Calculated properties

Calculations on MoNi$_{15}$Al$_{4}$ [P4/mmm] with PBE yield a formation energy of -0.37 eV/atom. With PBE, we obtain for KInH$_{2}$Se$_{2}$ [Pm] (remark: doubtful: it includes the strain energy of another functional's geometry) a formation energy of -0.35 eV/atom. Calculations on B2 IrAl [Pm-3m] with PBEsol yield a formation energy of -0.91 eV/atom. Experiment gives it a formation enthalpy of -185.5 kJ/mol (powder, direct synthesis calorimetry). Calculations on Ta$_{5}$C$_{2}$N$_{3}$ [R-3m] with r²SCAN yield a formation energy of -0.92 eV/atom.